## CaLa2Se4 (I-42d)
r²SCAN results
mass density: 5.66 g/cm³
E_hull (compound itself excluded from the hull): 15 meV per atom
cohesive energy of the solid: 5.19 eV atom⁻¹

## monoclinic Pd2CuAg7 (Pm)
r²SCAN results
magnetic moment: 0.0 μB per atom

## BaCu4S3 (Cmcm)
r²SCAN results
average volume per atom: 18 Å3/atom
experiment: volume 18.24 Å³/atom (diffraction)

## NaTlMg2Cl6 (P-31m)
r²SCAN+rVV10 results
hole self-trapping energy: 0.63 eV
hole polaron level depth (ε_pol − E_VBM): 1.65 eV

## LiPb2F5 (C2/m)
HSE results
calculated Eg^dir: 5.67 eV

## monoclinic Ba3PN(10-2) slab (P21/c)
r²SCAN+rVV10 results
VBM depth below vacuum: 2.8 eV

## rhombohedral PbMg(BO3)2 (R-3)
HSE results
calculated Eg^dir: 3.92 eV

## CsCl-type YAl
r²SCAN+rVV10 results
magnetic moment: 0.0 μB per atom

## hole carrier in MgO with applied lattice strains of +1% and +1%
VASP (tuned hybrid, single points) results
optical trap energy: 1.89 eV

## Dy3Ag4Ge4 (Immm), (011) surface
r²SCAN results
E_surf: 1.2 J m⁻²

## tetragonal scandium niobate (P-421m)
r²SCAN results
formation enthalpy: -3.3 eV atom⁻¹

## sample of CuI grown at 350 °C (anion share 0.75) with 10^15.1 Li and 10^15 Cd dopant atoms per cubic centimeter
VASP (PBEsol with hybrid band edges) results
log10 of the hole concentration in cm⁻³: 19.14
acceptor ionization energy: 0.150 eV
solid solubility as log10(atoms/cm³): 21.44
μ − μ_sat: -0.632 eV